Calculated properties

Q: What does DFT (PBEsol) give for CaIrRuSi2 [I-4m2]?
A: The elastic constant C33 is 198.7 GPa, the elastic constant C44 is 72.16 GPa, the Poisson's ratio (Hill average) is 0.259, the longitudinal speed of sound in a polycrystal is 5.658 km/s, the transverse speed of sound in a polycrystal is 3.226 km/s and the elastic Debye temperature is 419.2 K.

Task: estimate the HSE06 hybrid DFT result for FePdCu2 [P4mm].
Answer: magnetic moment 0.87 μB/atom

Q: What does HSE12s give for orthorhombic copper germanium selenide [Imm2] (-0.5% biaxial strain in the (010) plane) (remark: doubtful)?
A: The calculated smallest direct gap is 0.329 eV.
When unstrained Cu2GeSe3 (Imm2) is measured, the band gap is 0.78 eV.

Task: estimate the PET-MAD-S 1.6 (machine-learned potential) result for BeCdGeTe4 [I-4].
Answer: formation energy -0.31 eV/atom

Task: estimate the r2SCAN meta-GGA result for Y2Pd4AlGa3 [Amm2].
Answer: formation energy -0.85 eV/atom

Task: estimate the optB88-vdW result for MgScHf2N [P4/mmm].
Answer: calculated band gap 0.00 eV

Q: What does r²SCAN+rVV10 give for BiBr3 (bismuth bromide) [C2/m] (-0.5% biaxial strain in the (001) plane) (remark: without LO-TO splitting)?
A: The highest zone-center phonon is 169 cm-1.

Q: What does DFT (PBEsol) give for chalcopyrite BeSnP2 (remark: without LO-TO splitting)?
A: The highest zone-center phonon is 593 cm-1.

Task: estimate the DFT (PBEsol) result for LaAlTa2O8 [P2/m] (remark: doubtful).
Answer: electron effective mass 1.00 m_e

Task: estimate the DFT (PBEsol) result for TiPtAuLi [I-4m2] (on the lattice of TiPtAuCu) (remark: doubtful).
Answer: resistivity from phonons at 300 K (in the basal plane) 23.66 μΩ cm, resistivity from phonons at 300 K (along c) 51.25 μΩ cm, electron-phonon coupling constant λ 0.095 and electrons' mean free path at 300 K 17.85 nm

Q: What does DFT (PBEsol) give for Co3RuPd4Si4 [I-42m]?
A: The magnetic moment is 0.11 μB/atom.

Task: estimate the DFT (PBEsol) result for Pb4SnS4Se [R3m].
Answer: lowest optical phonon at the zone centre (negative if imaginary) 33.86 cm⁻¹

Q: What does r2SCAN meta-GGA give for RePt3 [I4/mmm]?
A: The resistivity at 300 K is 10.9 μΩ cm.

Task: estimate the r²SCAN+rVV10 result for Pb5SnS4Se2 [P-3m1] (+1.2% biaxial strain in the (11-20) plane).
Answer: energy relative to the unstrained cell 2.530 meV/atom and mean in-plane stress, positive in tension 1.241 GPa

Task: estimate the HSE06 hybrid DFT result for LiYS2 [P-3m1].
Answer: lattice constant a 3.840 Å, lattice constant c 6.450 Å, density 3.226 g/cm³ and mean distance to the nearest neighbour 2.735 Å

Q: What does r²SCAN+D3(BJ) give for Ti2CSi [Pmc2_1]?
A: The volume is 11.6 Å³/atom.